Simulation summary

crystal	symmetry	method	B0 [GPa]	lab value
trigonal HgGa2Ge2Si4Se2	P-3m1	r2SCAN+rVV10	42	-
orthorhombic Zr3O3N2	Cmcm	r²SCAN	184	-
Nb4CoSi	P4/mcc	r²SCAN	200	-
triclinic gadolinium metaborate	P-1	r²SCAN	59	-
monoclinic copper(II) orthovanadate	P21/c	r2SCAN+U	84	Cu3V2O8 (P-1): bulk modulus = 52 GPa (high-pressure synchrotron X-ray diffraction)
orthorhombic GeRuO4	Cmmm	r²SCAN	262	-
trigonal Ag4PbNiO6	P312	r2SCAN+U	119	-
PrNiGe	Pnma	r²SCAN	70	-
PmPt2B2C	I4/mmm	r²SCAN	211	-
cubic aluminum trifluoride	Im-3	r²SCAN	54	AlF3 (R-3c): bulk modulus = 53.06 GPa (powder, 295 K, diamond-anvil X-ray diffraction)
monoclinic Fe7GaTe8	C2	r²SCAN	15	-
orthorhombic LiCu2VS4	P222	r²SCAN	30	-
cubic Ti2WRe	Fm-3m	GGA-PBEsol	223	-
CuTeCl5	P4/n	r2SCAN+U+rVV10	18	-
tetragonal NaCu2AsSe4	I-42m	r²SCAN	49	-
Zr2NH2	P-3m1	r²SCAN	187	-
hexagonal CaLaAs2	P63/mmc	r²SCAN	56	-
In2TiS5	P-1	r2SCAN+rVV10	57	-
monoclinic lanthanum nickel manganese oxide	P21/c	r2SCAN+U	167	-
MgGeF6	R-3	r²SCAN	31	-
rhombohedral Be2GeTe3	R3m	r2SCAN+rVV10	53	-
orthorhombic CoRhGa6	Cmmm	r²SCAN	112	-
La2HgThO6	R-3m	r²SCAN	120	-
hexagonal ordered Ga0.25Al0.75As	P63mc	r²SCAN	75	-
tetragonal Ag2InBSe4	I-4	r²SCAN	61	-
cubic V4Re3Os	Im-3m	GGA-PBEsol	312	-
rhombohedral AgBe3AlO5	R3m	r²SCAN	202	-
hexagonal BaAu5	P6/mmm	GGA-PBEsol	106	-
orthorhombic LiMgMn2GeAs	Pmm2	r²SCAN	57	-
tetragonal BaZnSnBi	I4/mmm	r2SCAN+rVV10	39	-
orthorhombic Na4CdP2	Pmn21	r2SCAN+rVV10	25	-
hexagonal Cr2NbN3	P63/mmc	r²SCAN	292	-